DFT results

compound & symmetry & case & theory & remark & result & experiment \\
\hline
Cu2InAlSe4 (11-20) surface & P-3m1, trigonal & 7.9 Å film & PBE & - & mean distance to the nearest neighbour 2.375 Å; distance between the film's outermost nuclei 8.087 Å; shortest distance between two atoms 2.301 Å & - \\
KBiS2 (potassium bismuth sulfide) & R-3m, rhombohedral & (10-10) facet, 7.2 Å film & r2SCAN & - & mean distance to the nearest neighbour 2.679 Å; distance between the film's outermost nuclei 6.799 Å; shortest distance between two atoms 2.422 Å & - \\
InTe (indium monotelluride) & P63/mmc, hexagonal & atomically thin sheet, 2 layers & r2SCAN+D3(BJ) & - & ionization potential 5.30 eV & - \\
SnGeO4 (110) surface & I41md, tetragonal & 9.2 Å film & PBE & doubtful: it includes the strain energy of another functional's geometry & surface energy 0.78 J/m² & - \\
SnSi3Ge4 & P-43m, cubic & neutral Si-on-Ge antisite defect (SiGe), 32-atom cell, from the pure elements & optB88-vdW & doubtful: it includes the strain energy of another functional's geometry & defect formation energy -0.02 eV & - \\
Cr3P & I-4, tetragonal & Co-for-Cr substitution (CoCr) (next to 12 Cr and 2 P), 8.33% Co & PBE & doubtful & change in volume per atom -0.729 % & - \\
AgTaO3 (silver tantalate) & R-3c, rhombohedral & (11-20) facet, 8.2 Å film & LDA & - & calculated smallest direct gap 1.672 eV & - \\
A-type yttrium oxide & - & Sc-for-Y substitution (ScY), 1 in 18 & HSE06 & - & calculated widest gap near the Fermi level 5.746 eV; calculated gap between filled and empty levels 5.746 eV & undoped Y2O3 (Ia-3): optical gap 5.61 eV (polycrystal, Tauc analysis of the UV absorption edge) \\
thiospinel CuTi2S4 & - & - & PET-OMat-S (machine-learned potential) & - & energy of formation -1.16 eV per atom & - \\
HfZr2N3 & P-3m1 & - & PET-OMAD-S (machine-learned potential) & without LO-TO splitting & top optical phonon 551 cm⁻¹ & - \\
CrTiHfN3 & I4mm, tetragonal & - & PET-OMat-S (machine-learned potential) & - & volume 10.2 Å³ per atom & - \\
HfWO4 & Pc, monoclinic & - & PBE & - & density 10.55 g/cm³; mean distance to the nearest neighbour 2.057 Å; lattice constant a 5.069 Å; lattice constant b 5.071 Å; lattice constant c 5.341 Å; β of the conventional cell 102.2 ° & - \\
NiGa2S4 (nickel gallium sulfide) & P-3m1, trigonal & - & LDA (VWN)+U & not the ground state & calculated band gap 0.94 eV & optical gap 1.5 eV (trigonal layered, single crystal, reflectance with Kramers-Kronig analysis) \\
Fe2PtNi & Cmmm & neutral Ni vacancy, 32-atom cell, from the pure elements & r2SCAN & - & defect formation energy 1.74 eV & - \\
InScTe3 & Cm, monoclinic & - & LDA & doubtful: it includes the strain energy of another functional's geometry & energy of formation -0.74 eV per atom & - \\
OsRuB4 (110) surface & Pmm2, orthorhombic & 9.7 Å film & PET-OMat-S (machine-learned potential) & - & surface energy 1.76 J/m² & - \\